Simulation summary

[GGA-PBEsol] RhPb2 (space group No. 140), (101)-oriented surface, slab thickness = 11.0 Å: surface energy σ = 0.73 J/m²
[r²SCAN+D3(BJ)] HfSnS4 (space group No. 164): lattice parameter along the a axis = 3.640 angstrom, c = 11.80 angstrom
[PET-OMAD-S (machine-learned potential)] Ga2NAs (space group No. 156), (11-20)-oriented surface, slab thickness = 3.6 Å: surface energy σ = 0.16 J/m²
[GGA-PBE] MgHg2 (space group No. 139), (110)-oriented surface, slab thickness = 8.3 Å: density of states N(E) averaged over approximately EF ± 0.2 eV = 0.432 states/eV per atom
[MACE-MPA-0 (machine-learned potential)] Nb2SC MAX phase, O incorporated on the C sublattice, substituted fraction x = 1/8: substitution energy = -1.80 eV
[PBE+rVV10L] MoCrAl (space group No. 107), (110)-oriented surface, slab thickness = 10.8 Å (remark: doubtful): E_vac − EF = 4.91 eV
[HSE06@PBE] Cs2PdBiAs (space group No. 38): calculated VBM–CBM gap = 1.04 eV
[GGA-PBEsol] La2ScAlO6 (space group R-3), (11-20) surface, 5.6 Å film: calculated VBM–CBM gap = 3.82 eV
[GGA-PBEsol] AlN, (11-20)-oriented surface, slab thickness = 9.3 Å: CBM depth below vacuum = 2.92 eV; vs measured: AlN (wurtzite, P63mc): electron affinity = 1.9 eV (298 K)
[MACE-MPA-0 (machine-learned potential)] Mg3Cd3SeTe5 (space group No. 156): compression modulus = 34 GPa
[BLYP] Cs2TiF6 (space group P-3m1): calculated largest spacing between adjacent energy levels near the Fermi level = 4.771 eV, calculated energy gap between occupied and unoccupied states = 4.771 eV
[optB88-vdW] In3Se2S (space group No. 8) (remark: doubtful: it includes the strain energy of another functional's geometry): heat of formation = -0.58 eV/atom
[GGA-PBE] luzonite AlGa3As4 (space group P-43m): transverse sound velocity vt of the polycrystalline aggregate = 2.933 km/s, Debye temperature ΘD from the average sound velocity = 337.0 K
[GGA-PBEsol] rh-In2O3, (0001)-oriented surface, slab thickness = 14.5 Å: CBM depth below vacuum = 5.19 eV; vs measured: In2O3 (Ia-3): electron affinity = 4.5 eV
[PBE+D3(BJ)] ordered Ge2.5Si0.5N4 (space group No. 6), neutral Ge monovacancy (site 3 of 5), 28-atom supercell: net magnetic moment of the simulation cell (spin only) = 4.001 μB, maximum spin magnetic moment on a single atom = 0.673 μB
[GGA-PBE] BaFeCoAs2 (space group No. 119), (100)-oriented surface, slab thickness = 7.8 Å (remark: doubtful): E_vac − EF = 3.70 eV
[GGA-PBE] IrSbTe (space group No. 29), (100)-oriented surface, slab thickness = 6.4 Å: ionisation energy = 4.81 eV
[GGA-PBE] Fe3C2 (space group I4/mmm), (110) surface, 8.0 Å film: surface energy σ = 0.62 J/m²
[HSE06@PBE] ordered Si0.5Ge0.5 (space group No. 186), (10-10)-oriented surface, H-passivated thin film, t = 13.6 Å: ionisation energy = 4.66 eV
[GGA-PBE] Mg2ZnSTe2 (space group No. 156), (11-20)-oriented surface, slab thickness = 4.3 Å: surface energy σ = 0.14 J/m²
[LAK] PbSe, (110)-oriented film, approx. thickness 15 Å, Sn instead of the outermost Pb: ionisation energy = 4.83 eV
[r²SCAN] BaLi2GeS4 (space group No. 121), (100)-oriented surface, slab thickness = 13.4 Å: surface energy σ = 0.49 J/m²
[LDA] alpha-NaVO3 (space group C2/c), (001) surface, 8.4 Å film: ionisation energy = 6.75 eV
[GGA-PBEsol] L12 Mg3In (space group Pm-3m), neutral In interstitial, 32-atom cell: largest displacement of a host atom = 0.435 angstrom
[MACE-MPA-0 (machine-learned potential)] CoS2 (space group No. 205), (001)-oriented surface, slab thickness = 10.8 Å: surface energy σ = 0.43 J/m²
[PET-MAD-S 1.6 (machine-learned potential)] ThPd (space group Pnma), (001) surface, 5.8 Å film: surface energy σ = 1.42 J/m²
[r²SCAN] NbWMo2Se8 (space group No. 25), Sb incorporated on the Se sublattice (site 1 of 4), substituted fraction x = 1/16 (remark: doubtful: it includes the strain energy of another functional's geometry): substitution energy = 2.14 eV
[GGA-PBE] ordered NaCl0.5Br0.5 (space group No. 166), neutral Na monovacancy, 28-atom supercell: net magnetic moment of the simulation cell (spin only) = 0.962 μB, maximum spin magnetic moment on a single atom = 0.142 μB
[PET-OMAD-S (machine-learned potential)] P-AuBr (remark: doubtful: it includes the strain energy of another functional's geometry): heat of formation = -0.13 eV/atom; vs measured: formation enthalpy = -14 kJ/mol, or -0.07255 eV/atom (powder, 298.15 K, evaluated thermochemical table)
[r²SCAN+D3(BJ)-ATM] Ta2WMoP4 (space group No. 38): density of states N(E) averaged over approximately EF ± 0.4 eV = 0.326 states/eV per atom
[r²SCAN] YAlGe (space group No. 63), (100)-oriented surface, slab thickness = 8.1 Å: calculated VBM–CBM gap = 0.00 eV
[GGA-PBEsol] PdSeS (space group Pca21), (100) surface, 8.5 Å film: surface energy σ = 0.69 J/m²